Simulation summary

Experimentally, HgGa2Se4 (I-4) has a band gap of 2.08 eV (experimental column of Table 2). When defect chalcopyrite HgGa2Se4 (I-4) (on the r2SCAN+rVV10 structure) is calculated with G0W0 and the Wannier-Mott model, for the lowest exciton, which may be dark or indirect (remark: with the binding by the Wannier–Mott model), the calculated optical gap is 2.11 eV.
As measured, Li2GeO3 (Cmc21) has an optical gap of 6.0 eV. We ran r2SCAN with independent particles and HSE06's gap, where absorption reaches 1 per μm on lithium metagermanate (Cmc2_1) (at the r2SCAN geometry) (remark: by direct transitions alone, 0.08 eV above the indirect gap) and found that its calculated optical gap is 5.75 eV.
In the lab, Cs3Sb2Cl9 (P321) shows a band gap of 2.96 eV (powder, diffuse reflectance). We ran r2SCAN+rVV10 with independent particles and HSE06's gap, where absorption reaches 1 per μm on alpha-Cs3Sb2Cl9 (P321) (on the r2SCAN+rVV10 structure) (remark: by direct transitions alone, 0.14 eV above the indirect gap) and found that its calculated optical gap is 3.03 eV.
As measured, KF (Fm-3m) has a band gap of 10.7 eV (rocksalt). When B1 potassium fluoride (at the r2SCAN geometry) is calculated with G0W0 and the Bethe-Salpeter equation, for the lowest exciton, which may be dark or indirect, the calculated optical gap is 9.04 eV.
Measurements on Cs2SnP2Se6 (P21/c) find a band gap of 2.06 eV (monoclinic). We ran G0W0 and the Bethe-Salpeter equation, for the lowest exciton, which may be dark or indirect on Cs2SnP2Se6 (P2_1/c) (based on the r²SCAN-rVV10 crystal structure) and found that its calculated optical gap is 2.85 eV.
Experiment gives Cr2O3 (R-3c) a band gap of 3.5 eV (eskolaite). We ran r2SCAN+U with independent particles and HSE06's gap, where absorption reaches 1 per μm on alpha-chromium(III) oxide (structure optimized with r2SCAN+U) and found that its calculated optical gap is 4.57 eV.
We ran r2SCAN+U with independent particles and G0W0's gap, where absorption reaches 1 per μm on zincochromite (zinc chromite) (structure optimized with r2SCAN+U) and found that its calculated optical gap is 4.34 eV.
We ran r2SCAN with independent particles and HSE06's gap, where absorption reaches 1 per μm on NaYTe4O10 (P4_2/nbc) (at the r2SCAN geometry) and found that its calculated optical gap is 4.54 eV.
Measurements on AgBiP2Se6 (R-3) find a band gap of 1.4 eV (powder, 295 K, diffuse reflectance). When AgBiP2Se6 (R-3) (based on the r²SCAN-rVV10 crystal structure) is calculated with r2SCAN+rVV10 with independent particles and HSE06's gap, where absorption reaches 1 per μm, the calculated optical gap is 2.23 eV.
Experimentally, Pb4Ga4GeS12 (P-421c) has a band gap of 2.35 eV (optical spectrum). We ran r2SCAN with independent particles and HSE06's gap, where absorption reaches 1 per μm on Pb4Ga4GeS12 (P-42_1c) (at the r2SCAN geometry) (remark: by direct transitions alone, 0.12 eV above the indirect gap) and found that its calculated optical gap is 3.25 eV.
When TbScO3 (Pnma) is measured, the band gap is 5.61 eV (film, ellipsometry). We ran r2SCAN with independent particles and HSE06's gap, where absorption reaches 1 per μm on orthorhombic perovskite terbium scandate (at the r2SCAN geometry) (remark: 4f levels left out) and found that its calculated optical gap is 6.44 eV.
When MgTe (P63mc) is measured, the band gap is 3.49 eV (β, wurtzite, direct). We ran G0W0 and the Wannier-Mott model, for the lowest exciton, which may be dark or indirect on wurtzite magnesium telluride (based on the r²SCAN-rVV10 crystal structure) (remark: with the binding by the Wannier–Mott model) and found that its calculated optical gap is 4.06 eV.
We ran r2SCAN+U with independent particles and HSE06's gap, where absorption reaches 1 per μm on pyrophanite (manganese titanate) (R-3) (structure optimized with r2SCAN+U) (remark: by direct transitions alone, 0.06 eV above the indirect gap) and found that its calculated optical gap is 3.64 eV.
In experiments on Tm2ZnS4 (Pnma), the band gap is 3.6 eV (olivine type). When Tm2ZnS4 (Pnma) (at the r2SCAN geometry) is calculated with r2SCAN with independent particles and HSE06's gap, where absorption reaches 1 per μm (remark: 4f levels left out), the calculated optical gap is 3.84 eV.
When β-strontium cyanamide (at the r2SCAN geometry) is calculated with r2SCAN with independent particles and HSE06's gap, where absorption reaches 1 per μm (remark: by direct transitions alone, 1.09 eV above the indirect gap), the calculated optical gap is 5.48 eV.
Experiment gives NaCl (Fm-3m) a band gap of 8.6 eV (298 K). We ran r2SCAN with independent particles and G0W0's gap, where absorption reaches 1 per μm on rock-salt NaCl (Fm-3m) (on the r2SCAN structure) and found that its calculated optical gap is 8.62 eV.
Measurements on RbBr (Fm-3m) find a band gap of 7.2 eV (rock salt, mostly low-temperature values). We ran G0W0 and the Bethe-Salpeter equation, for the lowest exciton, which may be dark or indirect on B1 rubidium bromide (based on the r²SCAN-rVV10 crystal structure) and found that its calculated optical gap is 6.53 eV.
When CsPbI2Br (Pnma) (based on the r²SCAN-rVV10 crystal structure) is calculated with G0W0 and the Wannier-Mott model, for the lowest exciton, which may be dark or indirect (remark: with the binding by the Wannier–Mott model), the calculated optical gap is 3.13 eV.
When LiBaF3 (Pm-3m) is measured, the optical gap is 10.08 eV (single crystal, VUV absorption edge). When inverse perovskite lithium barium fluoride (at the r2SCAN geometry) is calculated with r2SCAN with spin-orbit coupling, by independent particles and with the shift to HSE06's gap, where absorption reaches 1 per μm, the calculated optical gap is 9.57 eV.
When TlAsSe2 (P21/c) (on the r2SCAN+rVV10 structure) is calculated with G0W0 and the Wannier-Mott model, for the lowest exciton, which may be dark or indirect (remark: with the binding by the Wannier–Mott model), the calculated optical gap is 1.68 eV.
When CaWO4 (I41/a) (on the r2SCAN structure) is calculated with r2SCAN with spin-orbit coupling, by independent particles and with the shift to HSE06's gap, where absorption reaches 1 per μm, the calculated optical gap is 5.86 eV.
Experiment gives CuWO4 (P-1) a band gap of 2.3 eV. We ran r2SCAN with independent particles and HSE06's gap, where absorption reaches 1 per μm on triclinic copper tungstate (at the r2SCAN geometry) (remark: by direct transitions alone, 0.07 eV above the indirect gap) and found that its calculated optical gap is 3.59 eV.
In experiments on Ba2YInTe5 (Cmc21), the band gap is 1.36 eV (powder, diffuse reflectance). We ran G0W0 and the Wannier-Mott model, for the lowest exciton, which may be dark or indirect on Ba2YInTe5 (Cmc2_1) (based on the r²SCAN-rVV10 crystal structure) (remark: with the binding by the Wannier–Mott model) and found that its calculated optical gap is 1.75 eV.
As measured, RuP4 (P-1) has a band gap of 0.64 eV (h, triclinic, powder, 400 to 550 K, thermal gap, twice the resistivity activation energy, resistivity vs temperature). We ran G0W0 and the Wannier-Mott model, for the lowest exciton, which may be dark or indirect on β-RuP4 (P-1) (on the r2SCAN structure) (remark: estimated for the indirect exciton, with the direct one at 1.79 eV, and with the binding by the Wannier–Mott model) and found that its calculated optical gap is 1.61 eV.
Measurements on EuTe (Fm-3m) find a band gap of 2.0 eV (4f-5d, optical spectroscopy). We ran r2SCAN with independent particles and HSE06's gap, where absorption reaches 1 per μm on rock-salt europium telluride (geometry optimized with HSE06) (remark: by direct transitions alone, 0.33 eV above the indirect gap) and found that its calculated optical gap is 1.87 eV.
Experimentally, Bi2Fe4O9 (Pbam) has a band gap of 2.1 eV (approximate value). We ran r2SCAN+U with independent particles and HSE06's gap, where absorption reaches 1 per μm on mullite-type Bi2Fe4O9 (structure optimized with r2SCAN+U) and found that its calculated optical gap is 3.72 eV.
As measured, SrO (Fm-3m) has a band gap of 5.8 eV. When rock-salt strontium oxide (at the r2SCAN geometry) is calculated with G0W0 and the Bethe-Salpeter equation, for the lowest exciton, which may be dark or indirect (remark: estimated for the indirect exciton, with the direct one at 5.26 eV), the calculated optical gap is 5.13 eV.
In the lab, Cd3P2 (P42/nmc) shows a band gap of 0.55 eV (tetragonal, low (cryogenic) temperature). We ran r2SCAN with independent particles and HSE06's gap, where absorption reaches 1 per μm on alpha-cadmium phosphide (at the r2SCAN geometry) and found that its calculated optical gap is 0.73 eV.
We ran r2SCAN with independent particles and HSE06's gap, where absorption reaches 1 per μm on LaVI5O16 (P2_1/c) (at the r2SCAN geometry) and found that its calculated optical gap is 3.69 eV.
In experiments on ZrSiO4 (I41/amd), the band gap is 7.1 eV (estimate from synchrotron-excited luminescence spectra). When zircon (ZrSiO4) (at the r2SCAN geometry) is calculated with r2SCAN with independent particles and r2SCAN's gap, where absorption reaches 1 per μm (remark: by direct transitions alone, 0.27 eV above the indirect gap), the calculated optical gap is 5.50 eV.
When LiB3O5 (Pna21) is measured, the band gap is 7.78 eV (298 K, direct). When LBO (lithium triborate) (at the r2SCAN geometry) is calculated with G0W0 and the Bethe-Salpeter equation, for the lowest exciton, which may be dark or indirect, the calculated optical gap is 8.57 eV.
Experimentally, CdGeP2 (I-42d) has a band gap of 1.7 eV (single crystal, absorption edge and electroreflectance). When chalcopyrite cadmium germanium phosphide (at the r2SCAN geometry) is calculated with r2SCAN with independent particles and G0W0's gap, where absorption reaches 1 per μm, the calculated optical gap is 1.85 eV.